Calculated properties

- BaSn2Te4Tl2 in C2/m, monoclinic: r2SCAN+SOC calculated electronic band gap 0.40 eV
- BaBiBrSr in R-3m, rhombohedral: TPSSh calculated electronic band gap 2.27 eV
- Ca2MgO4V in Cmmm, orthorhombic: PBEsol+DMFT (remark: not the ground state) calculated electronic band gap 3.57 eV
- SrCa2Tl2As4 in C2/m, on the lattice of SrCa2In2As4: HISS calculated electronic band gap 0.61 eV
- FeGaLa2O6 in R-3, rhombohedral: HSE06 (remark: not the ground state) calculated electronic band gap 3.41 eV
- Sn3SiO8 in Immm: HSE06 calculated electronic band gap 3.39 eV
- Mg5Se2Te3 in I-4m2, +0.8% uniaxial strain along [001]: HSEsol calculated electronic band gap 2.89 eV
- 3R-MoSSe in R3m, +1.5% biaxial strain in the (0001) plane: rev-vdW-DF2 calculated electronic band gap 0.71 eV; vs experiment: MoSSe (P3m1): optical gap 1.78 eV (film, 1 layer, 0 K, photoluminescence of the neutral exciton)
- L12 Pt3In in Pm-3m, +2.25% uniaxial strain along [111]: PBEsol calculated electronic band gap 0.00 eV; vs experiment: unstrained Pt3In (Cu3Au type, Pm-3m): band gap 0 eV (a metal, no gap)
- Cd3Zn2Te5 in R3m, +3% uniaxial strain along [11-20], other dimensions held: HSEsol calculated electronic band gap 1.47 eV; vs experiment: Zn0.40Cd0.60Te (alloy, F-43m): band gap 1.84 eV (film, 4.5 K, exciton photoluminescence plus binding energy)
- CdInPd10 in C2/m, monoclinic: HSEsol calculated electronic band gap 0.00 eV
- NbPt5 in P2/m, monoclinic: HSE06 calculated electronic band gap 0.00 eV
- ordered Mg0.5Zn0.5Se in P-4m2, tetragonal, +1.5% equibiaxial strain in (001): PBEsol calculated electronic band gap 1.65 eV
- BaMg3N4Sn in Cm, monoclinic: SCAN calculated electronic band gap 1.66 eV
- pseudowollastonite-type strontium metasilicate, +0.8% equibiaxial strain in (100): HSE06 calculated electronic band gap 6.35 eV
- AlCuNiPt in Pmmm, orthorhombic: HSE06 calculated electronic band gap 0.00 eV